Simulation summary

- cadmium aluminate (CdAl2O4) (space group P-42m), same cell size and shape as CdGa2O4: HSE06 elastic constant C33 148.0 GPa, elastic constant C44 43.37 GPa, Poisson's ratio (Hill average) 0.269, longitudinal speed of sound in a polycrystal 6.237 km/s, transverse speed of sound in a polycrystal 3.504 km/s, elastic Debye temperature 479.0 K
- CaFe4Sb12 skutterudite, ferromagnetically ordered: SCAN computed band gap 0.00 eV [experiment: CaFe4Sb12 (filled skutterudite, Im-3): band gap 0 eV (a metal, no gap)]
- AlAsIn2O6 (space group R3): AM05 mean electron mass 1.53 electron masses
- TeSeO4 (space group C2): PBEsol+D3(BJ) (remark: doubtful: it includes the strain energy of another functional's geometry) energy relative to the Pmmn order 0.264 meV/atom
- tungsten tetraboride (WB4) (space group Immm): WC density of states within about 0.2 eV of the Fermi level 0.083 states/eV per atom
- ordered Sc0.25In0.75N (space group P-43m): PET-MAD-S 1.6 (machine-learned potential) longitudinal speed of sound in a polycrystal 5.828 km/s, transverse speed of sound in a polycrystal 2.929 km/s, elastic Debye temperature 392.9 K
- CNSi2Ti4 (space group P-3m1): HSE12s volume 12.3 Å³ per atom
- La6PSb3Se2 (space group C2/m): r2SCAN density 6.057 g/cm³, mean distance to the nearest neighbour 3.109 Å, lattice constant a 19.49 Å, lattice constant b 4.476 Å, lattice constant c 8.954 Å, β of the conventional cell 103.1 °
- Co4Al3Ga (space group P4/mmm), at 10 GPa: HSEsol computed band gap 0.00 eV
- Ir7V (space group P-6m2): SevenNet-l3i5 (machine-learned potential) lowest optical phonon at the zone centre (negative if imaginary) 76.88 cm⁻¹
- Al5Cu2 (space group I4/mmm), biaxially strained by -0.75% in the (100) plane: v2-sregTM density of states within about 0.2 eV of the Fermi level 0.363 states/eV per atom
- C18H18Br2N2O2 (space group P-1), pressurized to 1 GPa: r2SCAN+D3(BJ) volume 9.4 Å³ per atom [experiment: C18H18Br2N2O2 (P-1) at ambient pressure: volume 10.70 Å³/atom (296 K, diffraction)]
- MgAg2SnSe4 (space group I-42m), +1.5% biaxial strain in the (110) plane: mBJ computed smallest direct gap 0.922 eV
- Fe2MnPd (space group Fm-3m), pressurized to 5 GPa: PBEsol (remark: doubtful) lattice constant a 5.775 Å, density 9.416 g/cm³, mean distance to the nearest neighbour 2.501 Å, shortest distance from Pd to its first shell of neighbours 2.501 Å, longest distance from Pd to its first shell of neighbours 2.501 Å, change in volume -2.724 %
- Al7P2As3Sb2 (space group R3m): r2SCAN lattice constant a 4.070 Å, lattice constant c 70.06 Å, density 3.564 g/cm³, mean distance to the nearest neighbour 2.459 Å
- CHf3Mg (space group Pm-3m): WC volume 18.2 Å³ per atom